Simulation summary

InGaAlAs2Sb [Pmm2], 1 + 1 superlattice; DFT-PBE; atomic volume: 27.7 Å³ per atom
ordered CdS<sub>0.5</sub>Se<sub>0.5</sub> [P3m1]; Stillinger-Weber (force field); atomic volume: 26.2 Å³ per atom
ordered Hf<sub>0.5</sub>Ti<sub>0.5</sub>TaN<sub>2</sub> [Pmm2], 1 + 1 superlattice; PET-MAD-S 1.6 (machine-learned potential); atomic volume: 10.5 Å³ per atom
InGaO<sub>3</sub> II; DFT (LDA); atomic volume: 11.3 Å³ per atom; vs measured: volume = 11.42 Å³/atom (diffraction)
YNiIr [Imma], 1 + 1 superlattice; PET-OMat-S (machine-learned potential); atomic volume: 16.7 Å³ per atom
TaW3 [R-3m]; EAM (force field); atomic volume: 16.3 Å³ per atom
AgAlTe<sub>2</sub> [I-42d]; DFT (r2SCAN); atomic volume: 30.7 Å³ per atom; vs measured: volume = 29.31 Å³/atom (diffraction)
FeCoNi [P3m1]; DFT-PBE; atomic volume: 11.2 Å³ per atom